Computed values

Compound & Symmetry & Case & measured & Functional & Remark & Result \\
\hline
In$_{6}$TeSe$_{3}$S$_{2}$ & - & nanosheet & - & PET-OMAD-S (machine-learned potential) & - & E$_{mix}$ (reference: In$_{3}$Se$_{2}$S and In$_{3}$Te$_{2}$S sheets of the same type) -2.301 meV per atom \\
rhombohedral Sb$_{2}$SeTe$_{2}$ & R3m & nanosheet, layer count 1 & bulk Sb2SeTe2 (R-3m): band gap 0.34 eV (296 K, optical transmission) & HSE06@PBE & - & calculated min. direct gap 1.211 eV \\
rhombohedral BiSbI$_{6}$ & R3 & nanosheet, 2-layer & - & HSE06@PBE & - & conduction band minimum below the vacuum level 3.70 eV \\
AuFeTe2 & P-3m1 & - & - & PBEsol & doubtful & volume 20.5 Å3/atom \\
zinc-blende ZnO & - & Hg$_{Zn}$, substitution level 1/16 & undoped ZnO (zinc blende, F-43m): band gap 3.27 eV & HSE06@PBE & - & calculated max. energy gap near E$_{F}$ 1.985 eV; calculated energy gap between occupied and unoccupied states 1.985 eV \\
Ga4Sb3As & P-43m & - & - & LDA & - & DOS within ~0.4 eV of E$_{F}$ 0.036 states/eV per atom; max. Γ phonon freq. (computed cell) 238.3 cm^-1; mixing energy relative to GaSb and GaAs in the F$\bar{4}$3m structure 21.78 meV per atom \\
HfZrN2 & C2/m & (010) surface, 4.8 Å film & - & PBE & - & DOS within ~0.2 eV of E$_{F}$ 0.661 states/eV per atom \\
Sc2PbSnO6 & R3 & neutral Sc vacancy (site 2 of 2), 30-atom cell, from the pure elements & - & LDA & doubtful: it includes the strain energy of another functional's geometry & E$_{f}$ 9.98 eV \\
monoclinic Cd$_{2}$ZnS$_{3}$(100) slab & C2 & film 18.0 angstroms in thickness & - & r²SCAN & - & specific surface energy 0.48 J m⁻² \\
α-tin selenide & - & - & a = 11.48 Å (orthorhombic Pnma, Pnma setting, powder X-ray diffraction, on the paper's own axes), density 6.179 g/cm³ & rev-vdW-DF2 & - & a-axis lattice constant 11.72 angstrom; lattice parameter b 4.209 angstrom; lattice constant c 4.439 angstrom; ρ 6.000 g/cm3; mean NN distance 2.777 angstrom; mean spacing of neighbouring layers 5.858 angstrom \\
monoclinic LuScTaNbO$_{8}$ & P2 & - & - & PBE & - & bulk modulus 157 GPa \\
orthorhombic platinum silicide(010) slab & - & film 9.1 angstroms in thickness & - & AM05 & doubtful: it includes the strain energy of another functional's geometry & specific surface energy 1.61 J m⁻² \\
tetragonal ordered PdGe$_{0.5}$Si$_{0.5}$ & P4mm & Ga$_{Ge}$, substitution level 1/8 & - & PBE & - & DOS within ~0.4 eV of E$_{F}$ 0.214 states/eV per atom \\
trigonal Pb$_{3}$C$_{2}$Ge(11$\bar{2}$0) slab & P3m1 & film 4.0 angstroms in thickness & - & PBE & - & mean NN distance 2.321 angstrom; height difference between the highest and lowest nuclei in the film 3.357 angstrom; smallest interatomic separation 2.211 angstrom \\
cubic lanthanum monoxide(110) slab & Fm$\bar{3}$m & film 7.2 angstroms in thickness & - & PBEsol & - & E$_{vac}$ − E$_{F}$ 2.56 eV \\
hexagonal ordered W$_{0.5}$Mo$_{0.5}$Te$_{2}$ & P$\bar{6}$m2 & I$_{Te}$ (next to 3 W), (0001)-oriented, in-plane biaxial strain of +1%, 1 of 16 sites doped & - & rev-vdW-DF2 & - & a-axis lattice constant 3.571 angstrom; lattice constant c 14.16 angstrom; mean dopant–neighbour distance over the 3 closest atoms 2.766 angstrom; relative variation of the volume per atom 1.166 % \\
tantalum diselenide & - & nanosheet & - & PBE & - & E$_{vac}$ − E$_{F}$ 5.37 eV \\
orthorhombic ZrTaIr$_{2}$Si$_{2}$(100) slab & Pmn2$_{1}$ & film 7.7 angstroms in thickness & - & PBEsol & - & mean NN distance 2.453 angstrom; height difference between the highest and lowest nuclei in the film 6.297 angstrom; smallest interatomic separation 2.292 angstrom \\
CuPt-ordered In$_{0.5}$Ga$_{0.5}$P & R3m & - & band gap 1.85 eV (CuPt-ordered, 298 K, ordered alloy, smallest gap observed) & PBE+D3(BJ) & - & calculated max. energy gap near E$_{F}$ 0.768 eV; calculated energy gap between occupied and unoccupied states 0.768 eV \\
orthorhombic Sr$_{3}$LaSi$_{8}$ & C222 & - & - & PBEsol & doubtful: it includes the strain energy of another functional's geometry & formation enthalpy -0.56 eV/atom \\
ordered MoTe$_{0.25}$S$_{0.75}$Se & - & nanosheet & - & LDA & doubtful: it includes the strain energy of another functional's geometry & E$_{mix}$ (reference: MoSSe and MoTeSe sheets of the same type) 4.150 meV per atom \\
trigonal CoNi$_{2}$Si$_{6}$(10$\bar{1}$0) slab & P$\bar{3}$m1 & film 13.0 angstroms in thickness & - & PBEsol & - & E$_{vac}$ − E$_{F}$ 4.83 eV \\
HfZrSe4 & P21/m & - & - & PET-OMat-S+D3(BJ) (machine-learned potential) & - & volume 24.3 Å3/atom \\
trigonal CdHg$_{2}$S$_{3}$(11$\bar{2}$0) slab & P3m1 & film 8.5 angstroms in thickness & - & LDA & doubtful: it includes the strain energy of another functional's geometry & specific surface energy 0.45 J m⁻² \\
wurtzite AlP & P63mc & - & AlP (zincblende, F-43m): band gap 2.43 eV (300 K, indirect) & HSE06 & - & calculated VBM–CBM gap 2.68 eV \\
orthorhombic ordered Rb$_{0.5}$Na$_{0.5}$LiO & Pmn2$_{1}$ & - & - & PBEsol & - & effective mass of electrons 0.45 m₀ \\
tetragonal ordered Hf$_{0.75}$Zr$_{0.25}$SiSe & I4mm & - & - & PBEsol & - & mixing energy relative to ZrSiSe and HfSiSe in the P4/nmm structure 0.152 meV per atom \\
orthorhombic lead titanate & Cmm2 & N$_{O}$ (2-fold site), (110)-oriented, in-plane biaxial strain of +1%, 1 of 18 sites doped & - & PBE & - & a-axis lattice constant 5.406 angstrom; lattice parameter b 5.481 angstrom; lattice constant c 4.802 angstrom; mean dopant–neighbour distance over the 2 closest atoms 2.039 angstrom; relative variation of the volume per atom -0.156 % \\
NbTiN2 & P-3m1 & (10-10) surface, 5.0 Å film & - & PBEsol & - & DOS within ~0.2 eV of E$_{F}$ 0.616 states/eV per atom \\
orthorhombic ordered Sn$_{0.75}$Ge$_{0.25}$O$_{2}$ & Cmmm & Va$_{Sn}$[0] (site 2 of 2), 24-atom simulation cell, with respect to the elemental phases & - & MACE-MPA-0 (machine-learned potential) & - & E$_{f}$ 11.28 eV \\
gamma-gallium selenide & R3m & nanosheet, layer count 1 & GaSe (phase not stated): ionisation energy 5.4 eV & PBE+D3(BJ) & - & ionization potential (IP) 5.83 eV \\
Mg5ZnO6 & Cmmm & neutral Mg vacancy (site 3 of 3), 24-atom cell & - & r²SCAN & - & mean radial displacement of the defect's first coordination shell (positive outward) 0.125 angstrom; largest displacement magnitude among host-lattice atoms 0.227 angstrom \\